perovskite TlCrO3: calculated and measured properties

### Néel temperature
| source | value | notes |
|---|---|---|
| r2SCAN+U | 59 K | calculated |
| experiment | 89 K | by magnetic susceptibility and heat capacity |